Simulation summary

Crystal  Space group  Case  Functional  Remark  Volume per atom [Å^3/atom]  experiment
V3Rh  Pm-3n  -  PET-MAD-S 1.6 (machine-learned potential)  -  13  volume 13.54 Å³/atom (diffraction)
Cs2MoF5  P4/mmm  -  PET-OMat-S (machine-learned potential)  not the ground state  25  -
LiTaS3  R3c  -  r²SCAN+D3(BJ)-ATM  -  19  -
Zn3CoN  P4/mmm  -2% uniaxial strain along [001]  GGA-PBEsol  -  12  -
CaAg2In  Fm-3m  -  DFT-LDA  -  20  -
ordered Cd0.4Hg0.4Zn0.2S0.2Te0.8  Cm  -  Stillinger-Weber (force field)  -  31  -
Rb3LiI8  Cm  -  GGA-PBEsol  -  45  -
TiGeO4  Cmmm  -  DFT-LDA  -  10  -
CuAuIn4  P4/mmm  -  GGA-PBEsol  -  22  -
zirconium disulfide (ZrS2)  R-3m  -  DFT-LDA  -  22  -
CdB2SiO6  R-3  -  r2SCAN meta-GGA  -  9  -
Cu2ZnSiS2Te2  C2  +1.5% biaxial strain in the (001) plane  vdW-DF-cx  -  23  -